Q: What does hybrid DFT (HSE06) give for ordered InAs0.25P0.75 (Amm2)?
A: The static dielectric constant is 12.6.

Q: What does DFT (r2SCAN) give for Sc4In2O9 (P-3c1)?
A: The static dielectric constant is 16.3.

Task: estimate the r2SCAN+U, with PBEsol+U's ε∞ result for Fe5(PO4)4 (P-1).
Answer: static dielectric constant 9.1

Q: What does r2SCAN+U, with HSE06's ε∞ give for SrCaCuO3 (strontium calcium copper oxide) (Imm2)?
A: The static dielectric constant is 14.6.

Q: What does hybrid DFT (HSE06) give for calcite-type FeBO3?
A: The static dielectric constant is 14.8.

Task: estimate the r2SCANh result for ordered Hf0.875Ti0.125O2 (P-1).
Answer: static dielectric constant 19.8

Q: What does r2SCANh give for Cu2CdSiSeS3 (Cm)?
A: The static dielectric constant is 9.2.

Task: estimate the DFT (r2SCAN) result for CdZn4O5 (Cmc21).
Answer: static dielectric constant 9.9

Task: estimate the HSEsol result for BaZnO2 (P3121).
Answer: static dielectric constant 13.1

Q: What does DFT (r2SCAN) give for Mg2Zn3SeS4 (I-4m2)?
A: The static dielectric constant is 7.8.

Task: estimate the r2SCAN+U, with HSE06's ε∞ result for ZrVO4 (P2/c).
Answer: static dielectric constant 24.8

Q: What does r2SCAN+rVV10 give for chalcopyrite MgGeAs2?
A: The static dielectric constant is 12.0.

Task: estimate the r2SCAN+U, with HSE06's ε∞ result for Mn5V4O12 (manganese vanadium oxide) (C2/c).
Answer: static dielectric constant 18.0

Experiment gives MgSiN2 (Pna21) a static permittivity of 9.5 (powder).
Q: What does DFT (r2SCAN) give for orthorhombic MgSiN2 (Pna21)?
A: The static dielectric constant is 8.3.

Q: What does r2SCAN+U+rVV10, with HSE06's ε∞ give for FeVMoO7 (P-1)?
A: The static dielectric constant is 11.9.

Task: estimate the r2SCAN, with HSE06's ε∞ result for Mn3PaO6 (manganese protactinium oxide) (P1).
Answer: static dielectric constant 17.3

Q: What does DFT (r2SCAN) give for Ti3GeO8 (Amm2)?
A: The static dielectric constant is 74.0.

Task: estimate the DFT (r2SCAN) result for LuGaO3 (lutetium gallium oxide) (P63cm).
Answer: static dielectric constant 12.3

Task: estimate the hybrid DFT (HSE06) result for olivine-type Mg2SiSe4.
Answer: static dielectric constant 10.1

Q: What does DFT (r2SCAN) give for Sr3GaN3 (strontium gallium nitride) (P63/m)?
A: The static dielectric constant is 14.1.

Q: What does DFT (r2SCAN) give for NaGe2N3 (Cmc21)?
A: The static dielectric constant is 9.1.

Task: estimate the PBE0 result for K2SrP4O12 (I-4).
Answer: static dielectric constant 6.4

Q: What does DFT (r2SCAN) give for Pr3O4Br (Cmcm)?
A: The static dielectric constant is 13.8.

Task: estimate the r2SCANh result for Tl2Te3O7 (P-1).
Answer: static dielectric constant 19.0